Simulation summary

In2Sb2Te5Se, two-dimensional (2D) nanosheet by PBEsol (remark: doubtful) -> VBM depth below vacuum 5.26 eV
HgZnSSe (space group R3m) by PBEsol -> V/N 23.9 Å³ per atom
Ir2MoWO10 (space group Cm) by PBEsol -> calculated electronic band gap 0.00 eV
rock salt ScN, neutral interstitial fluorine atom, N-rich limit, 32-atom supercell by AM05 (remark: doubtful: it includes the strain energy of another functional's geometry) -> E_f 0.87 eV
WMo2C3 (space group P-6m2), neutral interstitial hydrogen atom, 24-atom simulation cell by LAK -> average DOS within approximately ±0.4 eV of the Fermi level 0.140 states/eV per atom
BaSrZr2O6 (space group Imm2) by HSE06@PBE -> calculated electronic band gap 5.41 eV
AlIn3P2AsSb (space group Pmm2) by PET-OMat-S (machine-learned potential) -> V/N 28.0 Å³ per atom
CuAl3 (space group Pm-3m) by SevenNet-0 (machine-learned potential) -> V/N 15.0 Å³ per atom
Hf2TaSe6 (space group P-3m1), Sb substituting for Se (site 2 of 3), 1 in 24 by PBE (remark: doubtful: it includes the strain energy of another functional's geometry) -> energy of substitution 1.65 eV
(110)-oriented TiTaSi4 surface (space group C2/m), 10.3 Å slab by WC -> electron work function 3.45 eV
LiBaBi (space group P-62m), (10-10) surface, 14.5 Å film by HSE06@PBE -> calculated Eg^dir 0.972 eV
cubic BAs (space group F-43m), substitutional tellurium impurity at the arsenic site, doped with 3.7% tellurium by r2SCAN+rVV10 -> calculated largest eigenvalue gap in the neighborhood of the Fermi level 1.299 eV, calculated ε(lowest unoccupied) − ε(highest occupied) 0.000 eV; vs experiment: undoped BAs (cubic (zinc blende), F-43m): band gap 1.82 eV (single crystal, 300 K, UV-visible absorption)
Li2VAlO4, slab cut parallel to the (100) plane, around 10 Å in thickness, indices relative to the ordered structure's axes, outermost V exchanged for Cr by r2SCAN -> average DOS within approximately ±0.2 eV of the Fermi level 0.246 states/eV per atom, spin polarization ratio near the Fermi energy 100 %, max. atomic spin moment ms 2.628 Bohr magnetons
Sc3In2N5 (space group C2/m) by PBEsol (remark: doubtful: it includes the strain energy of another functional's geometry) -> formation energy from the elements -1.13 eV atom⁻¹
MoN (space group P63/mmc) by PBE -> average DOS within approximately ±0.4 eV of the Fermi level 0.419 states/eV per atom
zinc blende ZnS (space group F-43m), substitutional nitrogen impurity at the sulfur site, doped with 6.25% nitrogen by PBE+D4 -> calculated largest eigenvalue gap in the neighborhood of the Fermi level 1.901 eV, calculated ε(lowest unoccupied) − ε(highest occupied) 0.000 eV; vs experiment: undoped ZnS (sphalerite, F-43m): band gap 3.6 eV (at Γ)
(11-20)-oriented LaAgF4 surface (space group R-3m), 8.3 Å slab by PBEsol -> calculated electronic band gap 2.54 eV
Hf2Ti2NbN5 (space group R3m), substitutional antimony impurity at the niobium site, on 1 of 4 sublattice sites by PET-OMat-S (machine-learned potential) -> energy of substitution 5.34 eV
ZnHgB4C2Si2 (space group Pm) by SCAN -> average DOS within approximately ±0.4 eV of the Fermi level 0.107 states/eV per atom
ZrSnS4 (space group P2/m) by HSE03 -> calculated Eg^dir 1.105 eV
(100)-oriented CuSeS surface (space group Pca21), 9.0 Å slab by WC (remark: doubtful: it includes the strain energy of another functional's geometry) -> γ_surf 0.41 J/m²
(010)-oriented ordered Hf0.5Zr0.5Si surface (space group Pmc21), 15.9 Å slab by PW91 -> average DOS within approximately ±0.2 eV of the Fermi level 0.577 states/eV per atom
TaAsBr, substitutional germanium impurity at the arsenic site in a sheet, doped with 14.3% germanium by PBEsol (remark: doubtful) -> electron work function 3.81 eV
SnPtSSe3 (space group C2/m) by rev-vdW-DF2 -> reciprocal of the direction-averaged inverse hole effective mass 0.299 m_0, arithmetic mean of the Voigt and Reuss shear moduli 23.94 GPa, E_Hill 59.66 GPa, νH 0.246